Simulation summary

1. SnBaPo$_{2}$ in #166: PBE calculated band gap 0.86 eV
2. NH4SF3 in P1: r2SCAN+rVV10 density ρ 1.87 g/cc, energy above the convex hull of competing phases 201 meV atom⁻¹, cohesive energy per atom 3.24 eV per atom
3. rubidium copper mercury fluoride RbCuHgF$_{6}$ in #216: r2SCAN density ρ 5.34 g/cc, energy above the convex hull of competing phases 33 meV atom⁻¹, cohesive energy per atom 3.12 eV per atom
4. intermetallic Ba$_{9}$Ni in #160: r2SCAN density ρ 3.62 g/cc, cohesive energy per atom 2.32 eV per atom, N(E$_{F}$) 0.85 per eV per atom
5. FeSc2GaO6 in P-6m2: r2SCAN+U volume 11.1 A^3/atom
6. lutetium actinium sulfide LuAcS$_{3}$ in #62: r2SCAN first-step mass loss due to S release 5.1 %
7. PoSeS in #8: r2SCAN+D4 volume 28.5 A^3/atom
8. potassium titanium sulfide K$_{2}$TiS$_{3}$ in #12: PBE formation enthalpy -1.27 eV per atom
9. BaCd2P2 in I4/mmm: r2SCAN+rVV10 calculated band gap 0.38 eV; vs experiment: BaCd2P2 (P-3m1): band gap 1.46 eV (powder, photoluminescence)
10. KCuTiS3 in Cmcm: PBE volume 20.6 A^3/atom
11. IrOF$_{2}$ in #15: r2SCAN volume 11.7 A^3/atom
12. MnPd2Cu in Fm-3m: r2SCAN density ρ 9.79 g/cc, energy above the convex hull of competing phases 14 meV atom⁻¹, cohesive energy per atom 4.18 eV per atom, N(E$_{F}$) 0.20 per eV per atom
13. lanthanum copper tin oxide La$_{2}$CuSnO$_{6}$ in #14: r2SCAN volume 13.1 A^3/atom
14. sodium silver chloride Na$_{4}$Ag$_{3}$Cl$_{7}$ in #166: r2SCAN+rVV10 density ρ 3.71 g/cc, energy above the convex hull of competing phases 4 meV atom⁻¹, cohesive energy per atom 3.17 eV per atom
15. scandium protactinium fluoride ScPaF$_{8}$ in #221: r2SCAN+rVV10 density ρ 5.65 g/cc, energy above the convex hull of competing phases 32 meV atom⁻¹, cohesive energy per atom 5.89 eV per atom
16. CsBaBiO4 in I4mm: HSE06 calculated band gap 2.48 eV